Computed values

crystal & space group & method & ΔH$_{f}$ [eV/atom] & experiment \\
\hline
CuGaGeTe$_{4}$ & I-4, #82 & r2SCAN & -0.23 & - \\
gallium titanium oxide Ga$_{2}$Ti$_{2}$O$_{7}$ & P-1, #2 & r2SCAN & -2.74 & - \\
Ga$_{2}$SiTe & P-4m2, #115 & r2SCAN & -0.18 & - \\
silver zinc aluminum telluride AgZn$_{2}$AlTe$_{4}$ & I-42m, #121 & r2SCAN & -0.50 & - \\
copper manganese telluride Cu$_{4}$MnTe$_{4}$ & I-42m, #121 & r2SCAN & -0.18 & - \\
rubidium difluorophosphate & Pnma, #62 & PBEsol & -2.55 & - \\
yttrium zirconate pyrochlore & - & r2SCAN & -3.79 & Y2Zr2O7 (Fm-3m): formation enthalpy -985.18 kcal/mol (298 K) \\
ZnAlAsSe & R3m & r2SCANh & -0.78 & - \\
strontium indium tantalum oxide Sr$_{2}$InTaO$_{6}$ & I4/m, #87 & r2SCAN & -2.97 & - \\
hafnium niobium carbide HfNb$_{2}$C$_{3}$ & I4/mmm, #139 & r2SCAN & -0.78 & - \\
DyICl$_{2}$ & C2/m, #12 & rev-vdW-DF2 & -2.10 & - \\
Bi$_{2}$(SeO$_{3}$)$_{2}$(SeO$_{4}$) & C2/c, #15 & r2SCANh & -0.99 & - \\
La-Ni-In compound LaNiIn$_{4}$ & Cmcm, #63 & r2SCAN+rVV10 & -0.51 & - \\
ZnAlPS & Pmm2 & r2SCAN & -0.84 & - \\
D022 vanadium trialuminide & - & r2SCAN & -0.34 & formation enthalpy -111 kJ/mol, or -0.288 eV per atom (at 298 K, by calorimetry) \\
calcium copper silicide Ca$_{2}$Cu$_{2}$Si$_{3}$ & Cmcm, #63 & r2SCAN & -0.43 & - \\
Sc4PSe3 & Cmmm & PBEsol & -1.71 & - \\
CsCl-type ThBi & - & r2SCAN & -0.66 & - \\
Nd$_{5}$AsTe$_{4}$ & I4/mmm, #139 & r2SCAN+rVV10 & -1.73 & - \\
Sn5Se7 & C2/m & HSE06 & -0.37 & - \\
Sc-Ru-Al compound ScRu$_{3}$Al$_{2}$ & Cmmm, #65 & PBEsol & -0.58 & - \\
GeMoO$_{4}$ & I4$_{1}$md, #109 & HSE06 & -1.74 & - \\
hafnium platinum nitride Hf$_{3}$PtN & Cmcm, #63 & r2SCAN & -1.37 & - \\
Bi2O2(C4O4) & C2/m & rev-vdW-DF2 & -0.89 & - \\
bismuth scandium telluride BiSc$_{3}$Te$_{2}$ & R-3m, #166 & r2SCAN+D4 & -1.20 & - \\
Hf2NbGe2 & P4/mbm & r2SCAN & -0.76 & - \\
zinc gallium selenide Zn$_{3}$Ga$_{2}$Se$_{6}$ & C2, #5 & HSE06 & -0.80 & - \\
calcium tin oxide Ca$_{3}$Sn$_{2}$O$_{7}$ & Cmc2$_{1}$, #36 & HSE06 & -2.41 & - \\
magnesium mercury cadmium selenide MgHgCd$_{2}$Se$_{4}$ & I-42m, #121 & r2SCAN & -0.81 & - \\
lanthanum manganese chromium oxide LaMn$_{3}$Cr$_{4}$O$_{12}$ & Im-3, #204 & r2SCAN & -2.52 & - \\
silver copper aluminum telluride AgCuAl$_{2}$Te$_{4}$ & I-4, #82 & r2SCAN+rVV10 & -0.39 & - \\
CaFe2O4-type NaTi$_{2}$O$_{4}$ & - & r2SCAN & -3.05 & - \\